* Br6NbTe3 (#2): r²SCAN+rVV10 average volume per atom 31.9 Å3/atom
* Al4Mo3O3N6 (P321): DFT-r2SCAN average volume per atom 9.4 Å3/atom
* Rb2AgSb (Cmcm): DFT-r2SCAN average volume per atom 38.1 Å3/atom
* In3S4 (#227), no spin: DFT-r2SCAN average volume per atom 24.1 Å3/atom [experiment: In3S4 (Fd-3m): volume = 22.02 Å³/atom (diffraction)]
* KNaO7S2 (#1): DFT-r2SCAN average volume per atom 15.0 Å3/atom [experiment: KNaO7S2 (P-1): volume = 14.00 Å³/atom (diffraction)]
* As2BaFe (#11): DFT-PBE average volume per atom 24.0 Å3/atom
* CsTl4BrF4 (Cmcm): r²SCAN+rVV10 average volume per atom 25.2 Å3/atom
* CaMgSi (#62): DFT-PBE average volume per atom 22.9 Å3/atom [experiment: volume = 22.68 Å³/atom (100 K, diffraction)]
* CoO6S2 (#148): r²SCAN+U average volume per atom 12.8 Å3/atom
* CrGaO3 (#62): r²SCAN+U average volume per atom 9.5 Å3/atom
* cubic double perovskite Ba2O6RuY: DFT-HSE06 average volume per atom 14.4 Å3/atom [experiment: volume = 14.50 Å³/atom (diffraction)]
* CdInTe4Zn2 (#160): DFT-r2SCAN average volume per atom 30.9 Å3/atom
* BBa2O6Ru (#160): DFT-r2SCAN average volume per atom 13.8 Å3/atom
* AgCr2ITe3 (#46): DFT-r2SCAN average volume per atom 28.2 Å3/atom
* NaV3O6(SO4)2 (R32): DFT-r2SCAN average volume per atom 12.3 Å3/atom
* Co10Mn5Sb3Sn2 (#12): DFT-r2SCAN average volume per atom 13.2 Å3/atom